DFT results

compound	space group	case	theory	result	expt.
Ruddlesden-Popper Ba2SnO4	I4/mmm	(001) surface	r2SCAN meta-GGA	surface energy 0.6 J/m2	-
TlMg7RhSn15O40	P1	-	HSE06 hybrid DFT	volume 13 Å³/atom	-
HfTi₂Sn₃B₂O₉N₂	P3, no. 143	-	r2SCAN meta-GGA	volume 16 Å³/atom	-
LuMgNi4	F-43m	-	r2SCAN meta-GGA	net magnetic moment 0.0 μB/atom	-
Cd₈Be₃O₁₁	Cc, no. 9	-	DD-RSH-CAM with spin-orbit coupling	computed excess of the least direct gap over the band gap by DD-RSH-CAM 0.00 eV	-
Sr₅Sn₂O₉	P4₂/mnm, no. 136	-	r2SCAN meta-GGA	volume 15 Å³/atom	-
LiVO₃	R3̄, no. 148	neutral O vacancy defect (Va_{O}), O-rich limit	r²SCAN+U	formation energy 3.1 eV	-
Al₇TiV₇BO₂₈	P1, no. 1	-	HSE06 hybrid DFT	computed band gap 2.4 eV	-
CsZn₂AlTe₄	C222₁, no. 20	-	HSE06+D3	computed band gap 2.1 eV	-
Ca₆Dy₄As₆S₃	C2/m, no. 12	-	r2SCAN meta-GGA	electronic permittivity by r2SCAN 9.06	-
SrPd₅(303̄1) surface	P6/mmm, no. 191	-	r2SCAN meta-GGA	surface energy 1.4 J/m2	-
MgAl₂SnN₄	P4̄2₁c, no. 114	-	r2SCAN meta-GGA	volume 12 Å³/atom	-
CsK2Sb	Fm-3m	(100) surface	r²SCAN+rVV10	semilocal ionisation energy 1.77 eV; semilocal electron affinity 0.01 eV	CsK2Sb (Fm-3m): ionisation energy = 2.1 eV (film); CsK2Sb (cubic, Fm-3m): electron affinity = 1.1 eV (p-type)
ordered Pt₂Ga₀.₅Al₀.₅Ge(011) surface	Pm, no. 6	slab: large	BEEF-vdW, on RPBE's structures	adsorption energy of CO by BEEF-vdW -0.75 eV	-
Pb₃SnO₆	R3, no. 146	-	r2SCAN meta-GGA	density 9.58 g/cm³; energy above competing phases 69 meV/atom; cohesive energy 4.18 eV/atom	-
LaSc2O4	Cmcm	-	r2SCAN meta-GGA	density 5.46 g/cm³; energy above competing phases 71 meV/atom; cohesive energy 6.93 eV/atom; states at Fermi level 0.20 per eV per atom	-
CaMgAl₂Si₂N₆	P1, no. 1	-	r2SCAN meta-GGA	density 3.21 g/cm³; energy above competing phases 21 meV/atom; cohesive energy 5.56 eV/atom	-
V₃(PO₄)₂	Cmc2₁, no. 36	-	r²SCAN+U	net magnetic moment 0.0 μB/atom	-
Ag3Sn2Si3P6	I-43m	-	HSE06 hybrid DFT	computed band gap 0.5 eV	-
Ba₂₈In₂₄OSe₁₉(001) surface	Cm, no. 8	-	r²SCAN+rVV10	surface energy 0.4 J/m2	-
LiAl2AsS2	I-4m2	-	r²SCAN+rVV10	density 2.69 g/cm³; energy above competing phases 46 meV/atom; cohesive energy 4.19 eV/atom	-
Pt₁₀Au₃Zn₃(001) surface	C2/m, no. 12	-	RPBE	adsorption energy of H by RPBE -0.16 eV; adsorption energy of S by RPBE -0.22 eV; adsorption energy of H less that of S by RPBE 0.06 eV	-
BaHf6N9	P-1	-	r2SCAN meta-GGA	density 9.37 g/cm³; energy above competing phases 114 meV/atom; cohesive energy 6.86 eV/atom	-
Cd₆GeTe₈	F4̄3m, no. 216	-	r²SCAN+rVV10	bulk modulus 32 GPa	-
Zn₂₃In₂O₂₆	Amm2, no. 38	-	r2SCAN meta-GGA	shear modulus 42 GPa; Young's modulus 115 GPa	-
CsScHf3Se8	P-3m1	(0001) surface	r²SCAN+rVV10	ionization energy 3.6 eV	-
SrTi₃O₇	P2₁/m, no. 11	-	r2SCAN meta-GGA	density 3.78 g/cm³; energy above competing phases 51 meV/atom; cohesive energy 6.58 eV/atom	-
La₄NiO₈	Cmmm, no. 65	-	the filling of voids (a learned potential's choice of filling)	Li atoms taken up per formula unit 1	-
Ba₇Ca₈Ni(O₂)₁₆	P1, no. 1	-	PBE0	formation energy -1.8 eV/atom	-
Rh2In3Sb	Pn-3m	-	r2SCAN meta-GGA	net magnetic moment 0.0 μB/atom	-
CuScS2	P-3m1	-	DD-r²SCANH with spin-orbit coupling	computed band gap 2.7 eV	CuScS2 (P3m1): band gap = 2.05 eV (powder, diffuse reflection spectroscopy)
NaCuZnSiS₄	I4̄, no. 82	-	r2SCAN meta-GGA	bulk modulus 63 GPa	-